Calculated properties

compound & symmetry & experimental value & theory & calculated band gap [eV] \\
\hline
LiMn2O4 & #10 & LiMn2O4 (Fd-3m): band gap 1.2 eV & r2SCAN+U & 1.5 \\
Ce3Co2B2N3 & #139 & - & r2SCAN meta-GGA & 0.0 \\
Pb2HgO2I2 & #12 & - & HSE06 hybrid DFT & 2.8 \\
La2PdPtBi2 & #122 & - & HSE06 with spin-orbit coupling & 0.1 \\